crystal; space group; theory; E_f [eV per atom]; lab value
pyrite-type osmium ditelluride; -; BEEF-vdW; -0.01; -
KTA; Pna21; HSE06+D3; -2.27; -
AgAlTe2; I-42d; vdW-DF-cx; -0.27; -
As1 K3 Se11 Ta2; Cc; optB88-vdW; -0.76; -
scacchite (manganese dichloride); R-3m; DFT-PBE; -1.11; formation enthalpy = -481.4 kJ/mol (298 K, quoted from the National Bureau of Standards tables)
Ge1 S3 Sn1; P21/c; vdW-DF-cx; -0.42; -
dodecacalcium hepta-aluminate; I-4; vdW-DF3-opt2; -3.23; Ca12Al14O33 (I-43d): formation enthalpy = -4617 kcal/mol (298 K)
uranium diarsenide; P4/nmm; DFT-PBEsol; -0.62; formation enthalpy = -251 kJ/mol, or -0.8671 eV/atom (298 K)
karrooite (MgTi2O5); Cmcm; r2SCAN0; -3.35; formation enthalpy = -2509.3 kJ/mol, or -3.251 eV/atom (298 K, solution calorimetry)
potassium metasilicate; P21/c; rev-vdW-DF2; -2.45; K2SiO3 (phase not stated): formation enthalpy = -1548.1 kJ/mol (single crystal, 298.15 K, HF solution calorimetry)
O6 Rb1 Sc1 Se2; P63mc; DFT-PBEsol; -1.81; -
hafnium silicide Hf3Si2; P4/mbm; PET-OMATPES (a learned potential that was trained on r2SCAN), at its own relaxed structure and not DFT's; -0.84; -
ThSi2; P6/mmm; r2SCAN+rVV10, corrected for spin-orbit coupling; -0.65; formation enthalpy = -174.1 kJ/mol (hexagonal, 298 K)
defect chalcopyrite HgGa2S4; I-4; r2SCAN+rVV10, corrected for spin-orbit coupling; -0.68; -
rhodium sesquisulfide; Pbcn; r2SCANh; -0.71; formation enthalpy = -243 kJ/mol (orthorhombic, 298 K)
Nb2AlC MAX phase; P63/mmc; optB86b-vdW; -0.57; -
A15 triniobium aluminide; Pm-3n; r2SCAN+D3; -0.22; formation enthalpy = -77 kJ/mol, or -0.2 eV/atom (powder, 298 K, Knudsen effusion vapour pressure)
Rh-Sn compound RhSn2; I4/mcm; RPBE; -0.34; -
Hf-Au compound HfAu; P4/nmm; BEEF-vdW, with its ensemble's spread; -0.49; -
cubic dimagnesium germanide; -; r2SCANh; -0.36; formation enthalpy = -115.2 kJ/mol (cubic, 298 K)
Cd4As2I3; Pa-3; revPBE+D3; -0.29; -
yttrium hexaboride; Pm-3m; DFT-HSE06; -0.43; -
PbCu2O2; C2/c; r2SCAN+D3; -0.78; -
SrBi2O6; P-31m; DFT-PBE; -1.36; -